Calculated properties

lanthanum copper phosphide LaCu2P2 (I4/mmm), (100)-oriented surface, 11.6 Å film by r2SCAN+SOC -> calculated energy band gap 0.00 eV
Ga3In2P3S3 (Pmm2) by DFT-LDA -> calculated energy band gap 0.90 eV
tantalum telluride TaTe2 (P-6m2), two-dimensional structure, 2 layers by r2SCAN+D3(BJ) -> calculated energy band gap 0.00 eV; vs expt.: bulk TaTe2 (C2/m): band gap = 0 eV (metallic, no gap)
intermetallic Sr2Pt2Al3(100) surface (C2/m), 14.6 Å film by GGA-PBEsol -> calculated energy band gap 0.00 eV
Sb2ScBiSe3Te3 (Pm) by HSE06+D3 -> calculated energy band gap 1.04 eV
barium strontium platinum silicide BaSrPtSi, (11-20)-cut slab, about 11 Å thick (on the ordered crystal's own axes), with K for the outermost Ba by HSE -> calculated energy band gap 0.00 eV
cesium lithium antimonide Cs2LiSb (Cmcm) by DFT-LDA -> calculated energy band gap 0.75 eV
ILi2O6Y (R-3) by HSE -> calculated energy band gap 5.10 eV
Ba2O2Sc2Te3 (C2/m) by HSE -> calculated energy band gap 1.85 eV
intermetallic Ta3W2Al6 (Cmmm) by MS-PBEl -> calculated energy band gap 0.00 eV
Mn2Pt5Zn (Pbam), (100) surface, 5.4 Å film by HSE -> calculated energy band gap 0.00 eV
SrCaGe (P4/nmm), (100) surface, 17.1 Å film by PBEsol+D3(BJ) (remark: doubtful: the gap is so narrow that the bands may be crossed or inverted) -> calculated energy band gap 0.13 eV
titanium iridium oxide TiIrO4 (Pmn2_1), (010)-oriented surface, 9.1 Å film by r²SCAN -> calculated energy band gap 0.00 eV
orthorhombic perovskite NaO3Os(001) surface, 10.6 Å film by GGA-PBEsol -> calculated energy band gap 0.00 eV; vs expt.: bulk NaO3Os (Pnma): band gap = 0.1 eV (extrapolated to 0 K, by optical conductivity)
intermetallic ZrTi3Nb3 (P2_1/m) by GGA-PBEsol -> calculated energy band gap 0.00 eV
intermetallic Sc2PdZn6 (C2/m) by r2SCAN-L -> calculated energy band gap 0.00 eV
intermetallic IrAuSn4(101) surface (P4/mmm), 3.8 Å film by r²SCAN -> calculated energy band gap 0.00 eV
lanthanum bismuth nitride La7Bi3N2 (Cmmm), (010)-oriented surface, 12.7 Å film by HISS -> calculated energy band gap 0.00 eV
GeHfSe(100) surface (P4/nmm), 3.7 Å film by HSE -> calculated energy band gap 0.00 eV
K3OBr (P4/mbm), (100) surface, 18.2 Å film by HISS -> calculated energy band gap 1.98 eV
lithium niobium oxide Li2NbO3 (C2/m), (010)-oriented surface, 4.4 Å film by HSE12+SOC -> calculated energy band gap 3.97 eV
scandium niobium oxide ScNbO4 (C2/c), (010)-oriented surface, 10.5 Å film by PBEsol+DMFT (remark: doubtful: the cells may differ in a second way, such as a distortion that only some of them made, so their differences needn't come from the stated change) -> calculated energy band gap 4.24 eV; vs expt.: bulk ScNbO4 (monoclinic wolframite-type, P2/c): band gap = 4.8 eV (powder, UV-vis diffuse reflectance)
intermetallic AuCu3Al2 (I4_1/amd) by HSE -> calculated energy band gap 0.00 eV
intermetallic Mg2Pd3Sn3 (P6_3/mcm) by GGA-PBEsol -> calculated energy band gap 0.00 eV
perovskite O3VY(100) surface (Pnma), 11.2 Å film by HSE -> calculated energy band gap 2.40 eV; vs expt.: O3VY (Pnma): optical gap = 1.6 eV (at a low temperature, by spectroscopic ellipsometry, on a single crystal)
NiSeO3 (Pnma), (100) surface, 5.8 Å film by HSE (remark: not the ground state) -> calculated energy band gap 3.45 eV
intermetallic Dy2Pd2Cd(100) surface (P4/mbm), 3.8 Å film by PBEsol+SOC -> calculated energy band gap 0.00 eV
GeO (Pca21), sheet, 2 layers by LAK -> calculated energy band gap 2.82 eV
strontium gold germanide SrAu2Ge2 (P4/nmm), (110)-oriented surface, 6.7 Å film by r²SCAN -> calculated energy band gap 0.00 eV
intermetallic MoRh4Pt4(110) surface (I4/mmm), 11.5 Å film by HSE -> calculated energy band gap 0.00 eV
Ti2Pt2In, (100) film, about 7 Å thick (on the ordered crystal's own axes) by HSE -> calculated energy band gap 0.00 eV
Cr3FeCo8 (Cm) by HSE -> calculated energy band gap 0.00 eV